First-principles data

## HfSi2CGe2 (P3m1)
PBEsol results
mass density: 6.720 g/cm³
average nearest-neighbor distance ⟨d<sub>NN</sub>⟩: 2.206 Å
length of lattice vector a: 3.129 Å
c: 11.42 Å
mean distance between the hafnium site and the 10 closest atoms: 2.989 Å

## scandium (Fm-3m, No. 225)
PBEsol results
mass density: 3.165 g/cm³
average nearest-neighbor distance ⟨d<sub>NN</sub>⟩: 3.219 Å
length of lattice vector a: 4.552 Å
minimum Sc–neighbor distance d<sub>min</sub>: 3.219 Å
experiment: a = 4.541 Å (diffraction); Sc (hexagonal close packed, P63/mmc): density 2.989 g/cm³ (298 K)

## Ta<sub>2</sub>MoWSi<sub>8</sub> (C222, No. 21)
PBE results
mass density: 8.398 g/cm³
average nearest-neighbor distance ⟨d<sub>NN</sub>⟩: 2.533 Å
length of lattice vector a: 8.441 Å
b: 8.639 Å
c: 4.698 Å
mean distance between the tantalum site and the 14 closest atoms: 2.850 Å

## MnCoPt<sub>2</sub> (Pmmm, No. 47)
PBEsol results
mass density: 15.70 g/cm³
average nearest-neighbor distance ⟨d<sub>NN</sub>⟩: 2.638 Å
length of lattice vector a: 2.701 Å
b: 3.657 Å
c: 5.396 Å
mean distance between the platinum site and the 12 closest atoms: 2.662 Å

## cubic perovskite PbSnO3 (Pm-3m)
PBE results
mass density: 8.855 g/cm³
average nearest-neighbor distance ⟨d<sub>NN</sub>⟩: 2.233 Å
length of lattice vector a: 4.124 Å
mean distance between the lead site and the 12 closest atoms: 2.916 Å
experiment: PbSnO3 (phase not stated): density 8.1 g/cm³

## Sr2TiIrO6 (I4/m)
PBE results
mass density: 6.876 g/cm³
average nearest-neighbor distance ⟨d<sub>NN</sub>⟩: 2.105 Å
length of lattice vector a: 5.579 Å
c: 7.934 Å
mean distance between the iridium site and the 6 closest atoms: 2.004 Å

## ordered InSb<sub>0.5</sub>As<sub>0.5</sub> (P-4m2, No. 115)
LDA results
mass density: 5.801 g/cm³
average nearest-neighbor distance ⟨d<sub>NN</sub>⟩: 2.696 Å
length of lattice vector a: 4.429 Å
c: 18.66 Å
mean distance between the indium site and the 4 closest atoms: 2.708 Å

## CdMnS<sub>2</sub> (P3m1, No. 156)
PBE results
remark: not the ground state
mass density: 3.988 g/cm³
average nearest-neighbor distance ⟨d<sub>NN</sub>⟩: 2.458 Å
length of lattice vector a: 4.096 Å
c: 6.636 Å
mean distance between the sulfur site and the 4 closest atoms: 2.503 Å